DFT results

- Th3P4-type Ti3N4: HSE06 hybrid DFT volume 9.0 Å³/atom
- Cs7Cu7O12(O2)2 in P-1: r²SCAN+U volume 20.3 Å³/atom
- Al6O3(PO4)4 in C2: PBE0 volume 13.1 Å³/atom
- rhombohedral AuScS2 in R-3m, rhombohedral: r²SCAN+rVV10 volume 22.4 Å³/atom
- CdP2 in Pna21: r²SCAN+rVV10 volume 23.1 Å³/atom; vs experiment: volume = 23.07 Å³/atom (diffraction)
- orthorhombic Li2TaNbO4 in Pmma, orthorhombic: r²SCAN+rVV10 volume 9.6 Å³/atom
- cubic HgIn2O4 in Fd-3m, cubic: r²SCAN+rVV10 volume 14.1 Å³/atom
- Fe8Os5Ir3Al31 in Pmm2: r2SCAN meta-GGA volume 13.4 Å³/atom
- Zn2GaO2N in P63mc: HSE06 hybrid DFT volume 11.7 Å³/atom
- rhombohedral Si13C12N in R3, rhombohedral: r2SCAN meta-GGA volume 10.2 Å³/atom
- AgBe3AlO5 in R3m: r2SCAN meta-GGA volume 8.5 Å³/atom
- ScVCrGa in F-43m: r2SCAN meta-GGA volume 16.5 Å³/atom
- tetragonal KCd2GaTe4 in I-42m, tetragonal: HSE06+D3 volume 32.3 Å³/atom
- LiHfO(AsO4) in Pnma: r²SCANh volume 12.5 Å³/atom
- monoclinic TlBiP2Se6 in P2_1, monoclinic: r2SCAN meta-GGA volume 28.0 Å³/atom; vs experiment: TlBiP2Se6 (P21/c): volume = 26.17 Å³/atom (293 K, diffraction)
- cubic Ra2U2O7 in Fd-3m, cubic: r²SCAN+U volume 18.0 Å³/atom